Calculated properties

Crystal	Space group	observed	Theory	Remark	Volume [Å³/atom]
Sc2ZrNiAu2Al3	Amm2, orthorhombic	-	r²SCAN+rVV10	-	17
BeZn3S4	I-42m, tetragonal	-	GGA-PBEsol	-	18
Zn5CdB2P2O14	P1, triclinic	-	SevenNet-l3i5 (machine-learned potential)	-	12
MgCd2HgTe4	R3m	-	PET-OMat-S (machine-learned potential)	-	36
HfRh3In2	Cmmm, orthorhombic	-	MACE-MPA-0 (machine-learned potential)	doubtful: it relaxed to a cell whose proportions differ from the given one's by over 8%	17
YIr3AlB	P63/mmc	-	PET-OMat-S (machine-learned potential)	-	16
La3RhC4	P-1, triclinic	-	MACE-MPA-0 (machine-learned potential)	-	18
Ru3GaAl2	Cmmm, orthorhombic	-	SevenNet-0 (machine-learned potential)	-	14
PdNiIn2Bi	P3m1, trigonal	-	r2SCAN meta-GGA	-	21
O3-NaTiS2	R-3m, rhombohedral	volume 17.87 Å³/atom (diffraction)	SevenNet-l3i5 (machine-learned potential)	-	18
LiCd2GaSe4	I-42m	-	HSE06 hybrid DFT	-	26
FeCo3Ni2	P-1, triclinic	-	GGA-PBEsol	-	11